Q: What does mBEEF give for L12 Co₃Nb?
A: The mean atomic volume is 11 Å³/atom.

Q: What does r2SCAN+SOC give for CuLuGe (P6₃mc, No. 186)?
A: The mean atomic volume is 18 Å³/atom.

Q: What does DFT-r2SCAN give for GaZn₂AuY (I-4m2, No. 119)?
A: The mean atomic volume is 19 Å³/atom.

Task: estimate the PET-MAD-S 1.6 (machine-learned potential) result for Y3Zr3Sb2As4 (P-1).
Answer: mean atomic volume 24 Å³/atom

Q: What does DFT-r2SCAN give for GaCdAsS (R3m, No. 160) (+1% (0001) biaxial strain)?
A: The mean atomic volume is 24 Å³/atom.

Task: estimate the vdW-DF3-opt2 result for Si₃C (P-4m2, No. 115).
Answer: mean atomic volume 15 Å³/atom

Q: What does DFT-r2SCAN give for Al₄Co₅Ge (P4/mmm, No. 123)?
A: The mean atomic volume is 11 Å³/atom.

In experiments on unstrained AlNaCs2F6 (R-3m), the volume is 16.42 Å³/atom (diffraction).
Task: estimate the PET-OMat-S (machine-learned potential) result for cubic AlNaCs₂F₆ (Fm-3m, No. 225) (+2% (001) biaxial strain).
Answer: mean atomic volume 17 Å³/atom